Simulation summary

trigonal YAl₂N₃(10-10) slab [P-3m1], 10.8 Å thin film by DFT-r2SCAN => work function φ 3.73 eV
rhombohedral Li₂TaNbO₆ [R3], Pb substitutional on Li (site 1 of 2), substitution level 1/8 by SevenNet-0 (machine-learned potential) => substitutional energy 3.36 eV
L12 Pt3Mn [Pm-3m], (111) surface, 11.3 Å film by WC => magnetization M 1.12 Bohr magnetons per atom
WMoSe2Te2 [Pm], sheet, 2 layers by DFT (LDA) (remark: doubtful) => ionization energy 5.09 eV
tetragonal NbTiO₄ [I-4m2] by DFT-PBE => calculated band-gap energy 0.00 eV
Si2N2O, (110) film, about 9 Å thick by HSE06@PBE => electron affinity (EA) 2.53 eV
Bh-ordered CoPt(11-20) slab, 5.4 Å thin film by DFT-PBEsol => E_surf 2.44 J/m^2
monoclinic CrAlB₃(010) slab [Cm], 7.3 Å thin film by DFT-PBE (remark: doubtful) => D(E) averaged from about 0.2 eV below to about 0.2 eV above EF 0.426 states/eV per atom
ferroelectric LiNbO₃(11-20) slab, 5.1 Å thin film by HSE06@PBE => calculated band-gap energy 5.50 eV [experiment: bulk LiNbO3 (ferroelectric, congruent, R3c): optical gap = 3.94 eV (UV-VIS absorption)]
monoclinic TiMoWNiGe₈ [Pm] by vdW-DF => volume per atom 17.5 Å³ per atom
monoclinic Sb₄SSe₂Te₃ [Cm], sheet, 1-layer slab by HSEsol => calculated smallest valence-to-conduction band gap at the same k-point 1.219 eV
zinc-blende GaSb [F-43m], Si substitutional on Sb, substitution level 1/16 by DFT-PBEsol => calculated largest spacing between adjacent energy levels near the Fermi level 0.203 eV, calculated energy separation between the highest filled and lowest empty states 0.000 eV [experiment: undoped GaSb (zincblende, F-43m): band gap = 0.81 eV (4 K)]
trigonal InAl₂As₃(11-20) slab [P3m1], 6.2 Å thin film by DFT-PBE => electron affinity (EA) 4.77 eV
α-ZrSi(100) slab [Pnma], 13.9 Å thin film by DFT-PBE (remark: doubtful: it includes the strain energy of another functional's geometry) => E_surf 2.36 J/m^2
orthorhombic TiTaO₄(010) slab [Cmmm], 13.5 Å thin film by DFT-PBEsol => magnetization M 0.12 Bohr magnetons per atom
monoclinic Hf₂MoWO₁₀ [Pm] by MACE-MPA-0 (machine-learned potential) => volume per atom 18.1 Å³ per atom
rhombohedral ScGaF₆ [R-3] by DFT (LDA) => volume per atom 12.1 Å³ per atom
rhombohedral AlCu [R-3m] by r2SCAN+D3(BJ) (remark: doubtful: it includes the strain energy of another functional's geometry) => E_form -0.12 eV atom⁻¹ [experiment: AlCu (C2/m): formation enthalpy = -9.8 kcal/mol (298 K)]
zinc-blende CdSe [F-43m] by MACE-MPA-0 (machine-learned potential) => G_Hill 12.49 GPa, VRH-averaged elastic modulus E 33.83 GPa, single-crystal elastic constant C11 47.66 GPa, single-crystal elastic constant C12 34.29 GPa, single-crystal elastic constant C44 18.95 GPa, Poisson's ratio from the Hill-averaged bulk and shear moduli 0.354 [experiment: CdSe (F-43m): Young's modulus = 53 GPa (film, on GaSb (211)B substrate, nanoindentation); CdSe (P63mc): shear modulus = 15.29 GPa (polycrystal, 295 K, from pulse-echo speeds of sound), Poisson's ratio = 0.37]
monoclinic TiTaSi₄(010) slab [P2₁/m], 5.3 Å thin film by RPBE => D(E) averaged from about 0.2 eV below to about 0.2 eV above EF 0.474 states/eV per atom
orthorhombic NiGe [Pnma] by DFT-PBE (remark: doubtful: it includes the strain energy of another functional's geometry) => E_form -0.22 eV atom⁻¹
rhombohedral InGaPSb [R3m], Cd substitutional on Ga, substitution level 1/7 by DFT-PBE => D(E) averaged from about 0.4 eV below to about 0.4 eV above EF 0.153 states/eV per atom
zinc-blende GaAs(110) slab [F-43m], 14.1 Å thin film by PW91 => ionization energy 4.84 eV [experiment: ionisation energy = 5.49 eV ((110) face, photothreshold)]
monoclinic Mn₂Fe₂Co(100) slab [C2/m], 17.2 Å thin film by DFT-PBEsol => magnetization M 1.87 Bohr magnetons per atom